Computed values

At the r2SCAN+D3(BJ) level, MgSnO2 in P4mm, #99 (at 6 GPa) shows a direction-averaged hole mass m_h (harmonic mean) of 0.782 m_0.
At the r²SCAN level, LaScO3 in P3m1, #156 (at 8 GPa) (remark: doubtful) shows a direction-averaged hole mass m_h (harmonic mean) of 2.174 m_0.
At the r²SCAN level, Li4Cl3Br in C2/m, #12 (+1.2% (010) biaxial strain) shows a calculated VBM–CBM gap of 6.38 eV.
According to MACE-MPA-0 (machine-learned potential), AgMnAsS3 in Cc, #9 (remark: not the ground state) has a B_0 of 36 GPa.
According to GGA-PBEsol, LiBi2 in Cmcm, #63 has a calculated VBM–CBM gap of 0.00 eV.
At the GGA-PBE level, Mg4SSe3 in Cc, #9 (remark: doubtful: it includes the strain energy of another functional's geometry) shows a formation energy of -1.27 eV per atom.
According to PET-OMat-S (machine-learned potential), PtCuAl in F-43m has a formation energy of -0.29 eV per atom.
According to GFN1-xTB (tight binding), TiO2-II in Pbcn (+1.6% uniaxial strain along [001]) (remark: doubtful) has an average electron effective mass of 3.69 m_0. When unstrained TiO2 (anatase, I41/amd) is measured, the electron mass is 1 m_e (approximate).
At the GGA-PBEsol level, ScInGa2O6 in Cm, #8 (+1% (001) biaxial strain) shows a strain-induced change in total energy of 1.572 meV/atom and a mean in-plane normal stress in the tension-positive convention of 2.368 GPa.
At the MACE-MPA-0 (machine-learned potential) level, tausonite (SrTiO3) (at 4.5 GPa) shows a v_L (polycrystal) of 8.225 km s⁻¹, a S-wave velocity of the polycrystalline material of 4.751 km s⁻¹ and a Debye temperature Θ_D from the average sound velocity of 686.6 K. As measured, SrTiO3 (Pm-3m) has a Debye temperature of 515 K (from heat capacity below 9 K, on a single crystal). As measured, SrTiO3 (perovskite, Pm-3m) has a transverse speed of sound of 4.77 km/s (isotropic aggregate). As measured, SrTiO3 (perovskite, Pm-3m) at ambient pressure has a longitudinal speed of sound of 8.029 km/s (298 K, Hill average of single-crystal elastic constants, ultrasonic pulse).
According to GGA-PBEsol, Fe3Mn2Ni in P4/mmm, #123 has a formation energy of 0.12 eV per atom.
At the PBE0 level, Tl2LiInCl6 in P-3m1, #164 (at 4 GPa) shows a calculated VBM–CBM gap of 5.06 eV.
At the GGA-PBE level, Ti2Ag in I4/mmm, #139 ((001) in-plane biaxial strain of +2%, no out-of-plane cell relaxation) shows an electronic density of states near the Fermi level (within about 0.2 eV) of 0.657 states/eV per atom and an average v_F of 3.464 10⁵ m/s.
At the LDA level, AgSbSSe in R3m, #160 (remark: doubtful) shows an average electron effective mass of 0.23 m_0.
At the GGA-PBEsol level, FeInO3 in R32 shows an average volume per atom of 11.3 Å³ per atom. As measured, FeInO3 (P63/mmc) has a volume of 11.67 Å³/atom (296 K, diffraction).
At the GGA-PBE level, TiSiC2 in Cm (at 2 GPa) shows an average volume per atom of 11.7 Å³ per atom.
At the LDA level, CaCeCuO4 in Aem2, #39 (+0.5% (001) biaxial strain) shows a unit cell dimension a of 5.491 angstrom, a b lattice parameter of 5.115 angstrom, a c-axis length of 11.95 angstrom, a density of 6.089 g/cm³, a ⟨d_NN⟩ of 2.033 angstrom and a shortest Ca–neighbor distance in the first coordination shell of 2.204 angstrom.
According to r2SCAN+D3(BJ), beta-InSe has a unit cell dimension a of 4.021 angstrom, a c-axis length of 16.95 angstrom, a density of 5.422 g/cm³ and a ⟨d_NN⟩ of 2.644 angstrom. Experiment gives it a = 4, c = 16.62 Å (powder, X-ray diffraction) and a density of 5.55 g/cm³ (hexagonal).
According to LDA, GeSi2 in Imm2, #44 (+0.8% (001) biaxial strain) has an average volume per atom of 20.4 Å³ per atom.
According to GGA-PBE, HfNiGe2 in Pmc21, #26 (+0.5% (001) biaxial strain) has a unit cell dimension a of 3.144 angstrom, a b lattice parameter of 6.773 angstrom, a c-axis length of 6.254 angstrom, a density of 9.538 g/cm³, a ⟨d_NN⟩ of 2.508 angstrom and a shortest Ni–neighbor distance in the first coordination shell of 2.409 angstrom.
At the r2SCAN+rVV10 level, CdZnS2 in R3m, #160 shows a calculated VBM–CBM gap of 1.76 eV.
At the r²SCAN level, Sr2FeO3Cl in P4/nmm, #129 (collinear AFM, moments changing sign from one (100) plane to the next) shows a maximum local spin moment of 3.920 Bohr magnetons. As measured, Sr2FeO3Cl (P4/nmm) has an ordered moment of 3.929 μB (for Fe, 4 K, neutron powder diffraction).
According to GGA-PBEsol, HfZr3O8 in P-4m2, #115 ((001) in-plane biaxial strain of +1.5%, no out-of-plane cell relaxation) has a ⟨d_NN⟩ of 2.084 angstrom, a shortest O–neighbor distance in the first coordination shell of 2.077 angstrom and a longest O bond length in the first coordination shell of 2.087 angstrom.
At the GGA-PBEsol level, Ni5Te8 in P-3m1, #164 (in the unit cell of Cr5Te8) shows an electronic density of states near the Fermi level (within about 0.4 eV) of 0.660 states/eV per atom.
At the PET-OMat-S (machine-learned potential) level, NbAl in P-6m2, #187 (remark: without LO-TO splitting) shows an ω_max(Γ) of 367 cm^-1.
According to MACE-MPA-0+D3(BJ) (machine-learned potential), Y3InN4 in C2/c has a ΔE relative to the C2/m ordered structure (42% unlike pairs) of -2.994 meV/atom.
According to PBE+D3(BJ), WS2 in P63/mmc, #194 (uniaxial ε_[1-100] = +4.5%, ε_⊥ = 0) has a strain-induced change in total energy of 24.91 meV/atom and a uniaxial tensile stress (negative in compression) of 9.851 GPa.
According to GFN1-xTB (tight binding), SnGeSi in Cm, #8 (-0.8% (001) biaxial strain) has an average volume per atom of 25.6 Å³ per atom.
According to HSE06+D3(BJ), an isolated sheet of InGaSe2 (uniaxial ΔL/L_0 = +1.6% along the in-plane direction orthogonal to a shortest lattice vector) (remark: doubtful: the step to a band edge, which was taken from another method's bands, may not hold here) has an ionization potential of 6.31 eV.
According to GGA-PBE, PbTiN2 in R-3m, #166 (at 4 GPa) has an electronic density of states near the Fermi level (within about 0.2 eV) of 0.150 states/eV per atom and an average v_F of 2.998 10⁵ m/s.
At the GGA-PBEsol level, tetragonal HfO2 shows a calculated direct band gap of 4.761 eV. When HfO2 (phase not stated) is measured, the smallest direct gap is 5.9 eV.
At the vdW-DF-cx level, Ag2Cd in I4/mmm, #139 (+1.5% (001) biaxial strain) shows an electronic density of states near the Fermi level (within about 0.2 eV) of 0.284 states/eV per atom and a mean in-plane normal stress in the tension-positive convention of 1.428 GPa.